{"formula": "RuTiZrPb3O9", "sg": "Amm2", "case": "(100)-plane biaxial strain: +1.2%", "xc": "r2SCAN+rVV10", "mean atomic volume [Å3/atom]": 13}
{"formula": "GaBPAs", "sg": "Pmm2", "xc": "PBEsol", "mean atomic volume [Å3/atom]": 17}
{"formula": "Sn2S3Se", "sg": "P-1", "case": "-3.6% biaxial strain in the (001) plane", "xc": "r2SCAN+D3(BJ)", "mean atomic volume [Å3/atom]": 23}
{"formula": "SnSiP2", "sg": "I-42d", "xc": "PBEsol", "mean atomic volume [Å3/atom]": 21}
{"formula": "AgNb2Te4", "sg": "P3m1", "xc": "r2SCAN+rVV10", "mean atomic volume [Å3/atom]": 26}
{"formula": "BaPdCuGa", "sg": "R3m", "xc": "SevenNet-0 (machine-learned potential)", "mean atomic volume [Å3/atom]": 24}
{"formula": "SnGe12Si", "sg": "R3m", "xc": "r2SCAN", "mean atomic volume [Å3/atom]": 23}
{"formula": "cubic strontium stannate", "case": "(111)-plane biaxial strain: +1.5%", "expt.": "unstrained SrSnO3 (Pnma): volume = 13.07 Å³/atom (diffraction)", "xc": "r2SCAN", "mean atomic volume [Å3/atom]": 14}
{"formula": "Al3Co4V", "sg": "P4/mmm", "xc": "MACE-MPA-0 (machine-learned potential)", "mean atomic volume [Å3/atom]": 12}
{"formula": "InCo2Ge", "sg": "Fm-3m", "xc": "BEEF-vdW", "mean atomic volume [Å3/atom]": 14}
{"formula": "LiGeP", "sg": "P63mc", "xc": "PET-MAD-S 1.6 (machine-learned potential)", "mean atomic volume [Å3/atom]": 18}
{"formula": "Bi6CaSr", "sg": "Cmmm", "case": "ordered, space group P4/mmm", "xc": "PBEsol", "mean atomic volume [Å3/atom]": 30}
{"formula": "CdI2-type silicon disulfide", "sg": "P-3m1", "case": "pressurized to 8 GPa", "expt.": "SiS2 (I-42d) at ambient pressure: volume = 21.34 Å³/atom (diffraction)", "xc": "HSE06+D3", "mean atomic volume [Å3/atom]": 16}
{"formula": "CoAgRb2Cl6", "sg": "P-3m1", "xc": "PET-OMat-S (machine-learned potential)", "mean atomic volume [Å3/atom]": 29}
{"formula": "AgCo3Ru", "sg": "R3m", "xc": "PBEsol", "mean atomic volume [Å3/atom]": 12}
{"formula": "MgLi2Br4", "sg": "Cmmm", "xc": "LDA", "mean atomic volume [Å3/atom]": 22}
{"formula": "W3MoO12", "sg": "I4mm", "case": "+1% biaxial strain in the (110) plane", "xc": "PET-MAD-S 1.6 (machine-learned potential)", "mean atomic volume [Å3/atom]": 14}
{"formula": "Li3N", "sg": "Cmcm", "expt.": "Li3N (P6/mmm): volume = 11.36 Å³/atom (diffraction)", "xc": "HSE06", "mean atomic volume [Å3/atom]": 8}
{"formula": "Te3As4", "sg": "R-3m", "case": "-1.2% biaxial strain in the (0001) plane", "xc": "r2SCAN+D3(BJ)", "mean atomic volume [Å3/atom]": 25}
{"formula": "CoTa", "sg": "Pm-3m", "case": "(001)-plane biaxial strain: -1%", "xc": "SOGGA", "remark": "not the ground state", "mean atomic volume [Å3/atom]": 14}
{"formula": "Al7MgCaSr", "sg": "P-4m2", "case": "pressurized to 4 GPa", "xc": "PET-OMat-S (machine-learned potential)", "mean atomic volume [Å3/atom]": 21}
{"formula": "AgGaSe2 (silver gallium selenide)", "sg": "R-3m", "expt.": "AgGaSe2 (I-42d): volume = 24.42 Å³/atom (diffraction)", "xc": "HSE06", "mean atomic volume [Å3/atom]": 24}
{"formula": "Ba3SrNi2Bi2O12", "sg": "P-4m2", "xc": "r2SCAN", "mean atomic volume [Å3/atom]": 13}
{"formula": "SbAs3Se6", "sg": "P21/m", "xc": "r2SCAN+D3(BJ)", "mean atomic volume [Å3/atom]": 25}